Formula, Space group, Case, experimental value, Method, Remark, Result
Al3GaTe2SeS, Cm, -, -, HSE06+D3(BJ), -, energy of formation -0.60 eV/atom
InSb3Se3Te3, Pm, -, -, DFT-LDA, -, volume 28.0 Å³/atom
Ti6GaSi, P-6m2, -, -, GGA-PBEsol, -, density of states within about 0.2 eV of the Fermi level 0.746 states/eV per atom; shear modulus (Hill average) 28.75 GPa; Young's modulus (Hill average) 80.53 GPa; elastic constant C11 162.8 GPa; elastic constant C12 151.5 GPa; elastic constant C13 82.40 GPa
TiNiAl, P63/mmc, -, -, r2SCAN meta-GGA, -, lowest optical phonon at the zone centre (negative if imaginary) 73.93 cm⁻¹
SrAlGaTe4, I222, -, -, r2SCAN+D3(BJ), -, energy of formation -0.93 eV/atom
Hf4BN3, Pm-3m, -, -, HSE06 hybrid DFT, -, density of states within about 0.2 eV of the Fermi level 0.240 states/eV per atom
CuSbSn, P4/nmm, -, -, WC, doubtful, density of states within about 0.2 eV of the Fermi level 0.319 states/eV per atom
AgAuO2, Cmcm, on the lattice of NaAuO2, -, GGA-PBEsol, -, density of states within about 0.2 eV of the Fermi level 0.100 states/eV per atom
Sn3GeSi2, P-1, -, -, r2SCAN meta-GGA, -, mean distance from Sn to its 4 nearest neighbours 2.707 Å
NaRhS2, P-3m1, -, -, GGA-PBEsol, -, elastic constant C13 41.65 GPa; elastic constant C33 96.81 GPa; elastic constant C44 28.28 GPa; Poisson's ratio (Hill average) 0.284; longitudinal speed of sound in a polycrystal 5.242 km/s; transverse speed of sound in a polycrystal 2.880 km/s
Au3NbTe4, P-43m, -, -, GGA-PBEsol, without LO-TO splitting, top optical phonon 225 cm-1
ZnYGaSe2STe, P1, -, -, GGA-PBEsol, -, mean electron mass 0.50 m_e
Mg2PtAg, Fm-3m, -, -, SCAN, -, volume 16.1 Å³/atom
Nb3W3AlSn, R3, -, -, r2SCAN meta-GGA, -, volume 16.9 Å³/atom
Pt2AlGaGe2, P-4m2, -, -, HSE06 hybrid DFT, -, energy of mixing from PtGaGe and PtAlGe in the F-43m structure -1.402 meV/atom
TiIn3, I4/mmm, -, -, DFT-LDA, -, energy of formation -0.13 eV/atom
Cs2Pb2Br3Cl3, Cm, -, -, DFT-LDA, doubtful: it relaxed to a cell whose proportions differ from the given one's by over 8%, hole mass (harmonic mean over directions) 0.527 m_e; shear modulus (Hill average) 9.39 GPa; Young's modulus (Hill average) 25.02 GPa; highest zone-centre vibration of the computed cell 197.3 cm⁻¹; energy of mixing from CsPbBr3 and CsPbCl3 in the Cmcm structure 3.400 meV/atom; Poisson's ratio (Hill average) 0.332
K4Pt2S2TeSe, Cm, -, -, HSE06 hybrid DFT, -, energy of formation -1.02 eV/atom
Zn3STe2, P-3m1, -, -, HSE06 hybrid DFT, -, computed band gap 0.00 eV
Y3As2Bi, P-3m1, -1.6% biaxial strain in the (0001) plane, -, GGA-PBEsol, -, computed band gap 0.00 eV
Pb2CaSnTe4, P2/m, -, -, r2SCAN meta-GGA, -, computed band gap 0.79 eV
Cd2Si2PSb2As, C2, -, -, HISS+SOC, -, volume 25.8 Å³/atom
Al6P5As, P3m1, -, -, MS2, -, volume 20.8 Å³/atom
Ti5NbC2N4, Amm2, -, -, MACE-MPA-0 (machine-learned potential), -, lowest optical phonon at the zone centre (negative if imaginary) 159.1 cm⁻¹
Y2S, P63mc, on the lattice of Sc2S, -, r2SCAN meta-GGA, -, "density of states within about 0.2 eV of the Fermi level 0.545 states/eV per atom; Drude plasma energy (mean over directions) 2.246 eV; Drude plasma energy (in the basal plane) 2.387 eV; Drude plasma energy (along c) 1.935 eV; resistivity times mean free path, ρλ (mean over directions) 31.06 10⁻¹⁶ Ω m²; resistivity times mean free path, ρλ (in the basal plane) 27.44 10⁻¹⁶ Ω m²"
K2TaBiO6, Fm-3m, -, -, DFT-LDA, -, lowest optical phonon at the zone centre (negative if imaginary) -58.69 cm⁻¹
Hf2N2Se, P63/mmc, -0.75% biaxial strain in the (0001) plane, -, LMBJ, -, computed band gap 1.52 eV
La2TeSeS, P2/m, -, -, HSE06+D3(BJ), -, shear modulus (Hill average) 14.49 GPa; Young's modulus (Hill average) 38.21 GPa; highest zone-centre vibration of the computed cell 227.3 cm⁻¹; energy of mixing from La2Te2S and La2Se2S in the R-3m structure 5.041 meV/atom; Poisson's ratio (Hill average) 0.319
Mg2Cd2SeTe3, Fmm2, -, -, GGA-PBEsol, -, bulk modulus 41 GPa
Ag2Al2STe3, C2, at 1.5 GPa, -, r2SCAN meta-GGA, -, lowest optical phonon at the zone centre (negative if imaginary) 25.33 cm⁻¹
CuAlO2, Pna21, -, CuAlO2 (R-3m): bulk modulus 200 GPa (high-pressure X-ray diffraction), r2SCAN meta-GGA, -, bulk modulus 119 GPa
P2SSe2, C2/m, -, -, HSE06+D3(BJ), -, computed smallest direct gap 0.848 eV; hole mass (harmonic mean over directions) 0.257 m_e